Simulation summary

PET-MAD-S 1.6 (machine-learned potential) predicts that tetragonal LuGeS in P4/nmm has a volume of 19.6 Å³/atom.

GGA-PBEsol predicts that tetragonal CuAl₂AsSe₂ in I4̄m2 has a volume of 21.9 Å³/atom.

PET-OMat-S (machine-learned potential) gives trigonal Ca₂CdZn₃Te₆ in P3m1 a volume of 35.1 Å³/atom.

WC gives tetragonal KAuC₂ in P4₂/mmc a volume of 24.7 Å³/atom.

HSE predicts that orthorhombic Rb₄AuBr₃ in Cmmm has a volume of 43.2 Å³/atom.

HSE gives IrNi2Ge4 in R-3m a volume of 15.0 Å³/atom.

LDA gives rhombohedral Ge₆SiC in R3m a volume of 18.8 Å³/atom.

HSE gives trigonal Cd₃Zn₃S₄Se₂ in P3m1 a volume of 23.8 Å³/atom.

In experiments on Si (Fd-3m), the volume is 20.02 Å³/atom (300 K, diffraction). r2SCAN+rVV10 gives orthorhombic Si in Pbam a volume of 20.8 Å³/atom.

GGA-PBEsol predicts that orthorhombic BaMg₃O₄ in Cmmm has a volume of 12.3 Å³/atom.

r²SCAN predicts that CaMn2NAs in Cmcm (remark: not the ground state; doubtful: it relaxed to a cell whose proportions differ from the given one's by over 8%) has a volume of 15.3 Å³/atom.

In the lab, TiNi2Ga (Fm-3m) shows a volume of 12.71 Å³/atom (diffraction). LDA gives Heusler TiNi₂Ga a volume of 11.9 Å³/atom.

r²SCAN predicts that tetragonal W₄RhAl₅ in P4/m has a volume of 14.8 Å³/atom.

MACE-MPA-0 (machine-learned potential) predicts that tetragonal ZrRu₄Al₃ in P4/mmm has a volume of 14.8 Å³/atom.

HISS+SOC gives TiTaNb2 in F-43m a volume of 17.8 Å³/atom.

PET-OMAD-S (machine-learned potential) gives tetragonal TiTa₂W₃ in P4/mmm a volume of 16.2 Å³/atom.

Experiment gives unstrained PtMn (P4/mmm) a volume of 14.66 Å³/atom (diffraction). r²SCAN predicts that PtMn in P4/mmm (+0.75% biaxial strain in the (110) plane) has a volume of 14.9 Å³/atom.

GGA-PBEsol gives CaMgYWO6 in Cm a volume of 12.4 Å³/atom.

vdW-DF2 gives cubic Pd₃Rh in Pm3̄m a volume of 16.5 Å³/atom.

PET-OMat-S (machine-learned potential) predicts that tetragonal LuZrTi₄Co₆ in I4/mmm has a volume of 14.3 Å³/atom.

r²SCAN gives rhombohedral Ti₃Mo₂Si₂C₇ in R3m (under biaxial strain of -0.75% in the (0001) plane) a volume of 12.1 Å³/atom.

In experiments on GaBO3 (R-3c), the volume is 8.53 Å³/atom (100 K, diffraction). PET-OMAD-S (machine-learned potential) predicts that calcite-type GaBO₃ has a volume of 8.6 Å³/atom.

Measurements on unstrained As2Se3 (P21/c) find a volume of 25.93 Å³/atom (diffraction). r2SCAN+D3(BJ) gives alpha-As₂Se₃ (under biaxial strain of +2.25% in the (010) plane) a volume of 27.1 Å³/atom.

r²SCAN predicts that orthorhombic GaAl₂NAs₂ in Imm2 has a volume of 18.1 Å³/atom.